compound & space group & system & functional & result & measured \\
\hline
InNbO4 & P2/c & - & SevenNet-0+D3(BJ) (machine-learned potential) & mean atomic volume 12.4 Å³/atom & volume = 11.96 Å³/atom (diffraction) \\
ordered In0.75Ga0.25Se0.75S0.25 & No. 8 & - & SevenNet-0+D3(BJ) (machine-learned potential) & formation energy per atom -0.54 eV atom⁻¹ & - \\
SrAgAuAl3 & No. 194 & - & r2SCAN & density 6.556 g cm⁻³; average nearest-neighbor distance 2.811 Å; lattice parameter a 5.627 Å; c-axis lattice parameter 8.747 Å; mean nearest-neighbour (NN) distance of silver for a coordination number of 6 2.724 Å; mean nearest-neighbour (NN) distance of gold for a coordination number of 6 2.724 Å & - \\
ordered Ga0.25Al0.75Sb & No. 115 & - & PBEsol & polycrystalline transverse sound velocity 2.546 km/s; θD from elastic constants 274.0 K & - \\
CaBi2HfO6 & No. 146 & (0001) biaxial strain, ε = -1.2% & PBEsol & energy relative to the unstrained structure 3.093 meV atom⁻¹; average in-plane stress (σxx + σyy)/2 (tensile > 0) -2.831 GPa & - \\
V2Al & No. 63 & under 3 GPa & PBEsol & lowest q = 0 optical phonon frequency ν_opt (minus sign if imaginary) 162.7 cm-1 & - \\
Tl4As3Bi & No. 215 & - & r2SCAN & mean atomic volume 33.3 Å³/atom & - \\
AlB2-type ScB2 & P6/mmm & +0.8% biaxial strain in the (0001) plane & r2SCAN & DOS near EF (about ±0.2 eV) 0.278 states/eV per atom; average band velocity magnitude at EF 6.287 10⁵ m/s; energy relative to the unstrained structure 1.784 meV atom⁻¹; average in-plane stress (σxx + σyy)/2 (tensile > 0) 4.245 GPa & - \\